Task: estimate the BEEF-vdW result for rubidium dibromoiodide [P6_3/mmc] (remark: doubtful: it relaxed to a cell whose proportions differ from the given one's by over 8%; without LO-TO splitting).
Answer: maximum zone-center phonon frequency (no LO-TO splitting) 190 cm^-1

Task: estimate the MACE-MPA-0 (machine-learned potential) result for FeRhCoSi [F-43m] (under uniaxial strain of +2% in the [001] direction, other dimensions fixed).
Answer: strain energy 3.888 meV per atom and uniaxial tensile stress (negative in compression) 4.947 GPa

Q: What does r2SCAN give for SrCdF4 [I4_1/a]?
A: The lowest Γ-point phonon frequency excluding acoustic modes (imaginary reported as negative) is 32.32 cm^-1, the average high-frequency dielectric constant is 2.387, the directionally averaged long-wavelength refractive index is 1.545 and the birefringence (ne − no) is 0.002.

Experiment gives Ta2Ni (C16, I4/mcm) a band gap of 0 eV (a metal, no gap).
Q: What does PBEsol give for Ta2Ni [P4/nmm]?
A: The calculated energy gap is 0.00 eV.

Q: What does MACE-MPA-0 (machine-learned potential) give for CuHg2AlSe4 [I-42m]?
A: The V/N is 26.4 Å3/atom.

Q: What does HSE06 give for FrOsF6 [R-3m]?
A: The calculated energy gap is 3.72 eV.

When unstrained CaO (Fm-3m) is measured, the volume is 13.94 Å³/atom (298 K, diffraction).
Q: What does rigid-ion Morse (force field) give for rock-salt calcia [Fm-3m] (-1.6% (111) biaxial strain)?
A: The V/N is 13.4 Å3/atom.

Task: estimate the PBEsol result for AgInSTe [I2_12_12_1].
Answer: V/N 28.0 Å3/atom

Task: estimate the WC result for PtAu2Zn [I-4m2] (remark: doubtful: it includes the strain energy of another functional's geometry).
Answer: ΔEf -0.19 eV atom⁻¹

Q: What does PBEsol give for TaVSn [Imma] (at the lattice parameters of TaVGa)?
A: The lowest Γ-point phonon frequency excluding acoustic modes (imaginary reported as negative) is 41.28 cm^-1.

Task: estimate the r2SCAN+SOC result for SrPt4Ag [F-43m].
Answer: ΔEf -0.51 eV atom⁻¹

Task: estimate the PBEsol+D3(BJ) result for NaGeO6I [P312].
Answer: arithmetic mean of the Voigt and Reuss shear moduli 40.21 GPa, modulus of elasticity (Hill average) 101.8 GPa, stiffness matrix element C11 236.5 GPa, stiffness matrix element C12 104.4 GPa and stiffness matrix element C13 22.14 GPa

Q: What does HSE06 give for Y3Zn2Al [P4/mmm] (remark: without LO-TO splitting)?
A: The maximum zone-center phonon frequency (no LO-TO splitting) is 237 cm^-1.

Task: estimate the HSE06 result for Ni2AuCu3 [P4/mmm].
Answer: calculated energy gap 0.00 eV

Task: estimate the HSE06+D3(BJ) result for NbOClBr2 [C2] (-2.4% uniaxial strain along [100], other dimensions held).
Answer: calculated minimum direct energy gap 3.193 eV, strain energy 1.263 meV per atom and uniaxial tensile stress (negative in compression) -0.737 GPa

Q: What does PET-OMAD-S (machine-learned potential) give for Cu2SiSe3 [Imm2]?
A: The lowest Γ-point phonon frequency excluding acoustic modes (imaginary reported as negative) is 55.79 cm^-1.

Q: What does PBEsol give for ordered In0.8Ga0.2N [Immm]?
A: The V/N is 12.0 Å3/atom.

Q: What does r2SCAN give for In2Ga2AsP2Sb [P2] (+1% biaxial strain in the (100) plane)?
A: The distance from In to its farthest first-shell neighbor is 2.739 angstrom and the ε⊥ (normal to the (100) plane) is -0.990 %.

Q: What does r2SCAN give for HgHfCl6 [R-3] (+4.5% strain applied along the [0001] axis)?
A: The strain energy is 5.876 meV per atom and the uniaxial tensile stress (negative in compression) is 1.646 GPa.

Task: estimate the optB88-vdW result for IrCuAl2 [Fm-3m].
Answer: V/N 13.9 Å3/atom

Task: estimate the HSE06 result for K2H6SiO6 [R-3].
Answer: calculated minimum direct energy gap 6.972 eV

Q: What does HSE06 give for BaSrAuP [F-43m]?
A: The calculated energy gap is 0.98 eV.

Q: What does GFN1-xTB (tight binding) give for Ga6AlN7 [I-4m2]?
A: The stiffness matrix element C44 is 69.11 GPa, the ν_VRH is 0.267, the calculated Vickers hardness (empirical relation) is 8.163 GPa, the longitudinal wave velocity of the polycrystalline aggregate is 5.814 km s⁻¹, the transverse elastic wave velocity in the polycrystal is 3.280 km s⁻¹ and the Debye temperature ΘD from the average sound velocity is 464.1 K.

As measured, unstrained PtNi3 (Cu3Au type (L1_2), ordered, Pm-3m) has a saturation moment per atom of 0.38 μB (annealed, ordered; extrapolated to 0 K).
Task: estimate the PBEsol result for L12 PtNi3 [Pm-3m] (+2% biaxial strain in the (110) plane).
Answer: magnetization M 0.62 μB per atom

Q: What does PBEsol give for Ti4TaV3Mn2 [Amm2]?
A: The density ρ is 7.496 g cm⁻³, the mean nearest-neighbour distance is 2.546 angstrom, the lattice parameter along the a axis is 4.284 angstrom, the lattice parameter b is 4.286 angstrom, the cell parameter along the c axis is 15.32 angstrom and the average nearest-neighbor distance around V (CN = 14) is 2.824 angstrom.

Q: What does PET-OMAD-S (machine-learned potential) give for MgHg2Te3 [P3m1] (remark: without LO-TO splitting)?
A: The maximum zone-center phonon frequency (no LO-TO splitting) is 242 cm^-1.

Q: What does PET-OMat-S (machine-learned potential) give for GaB3PAs3 [Cm]?
A: The ΔEf is -0.02 eV atom⁻¹.

Q: What does r2SCAN+D3(BJ) give for NaBeP [P4/nmm]?
A: The calculated energy gap is 1.95 eV.

Task: estimate the r2SCAN result for Y2PtGe [Amm2].
Answer: density ρ 8.163 g cm⁻³, mean nearest-neighbour distance 2.871 angstrom, lattice parameter along the a axis 4.255 angstrom, lattice parameter b 3.928 angstrom, cell parameter along the c axis 10.85 angstrom and avg. NN distance at the Pt site (9 neighbors) 2.958 angstrom

Q: What does PBEsol give for ZrTiVO [Immm]?
A: The density ρ is 6.272 g cm⁻³, the mean nearest-neighbour distance is 2.100 angstrom, the lattice parameter along the a axis is 4.560 angstrom, the lattice parameter b is 5.842 angstrom, the cell parameter along the c axis is 8.190 angstrom and the average nearest-neighbor distance around Ti (CN = 2) is 2.076 angstrom.

Task: estimate the HSE12+SOC result for Ca3MgN [Pm-3m] (at the lattice parameters of Sr3MgN).
Answer: calculated energy gap 0.00 eV

In the lab, PdCu (Pm-3m) shows a volume of 13.34 Å³/atom (diffraction).
Q: What does OFR2 give for B2 PdCu [Pm-3m]?
A: The V/N is 13.0 Å3/atom.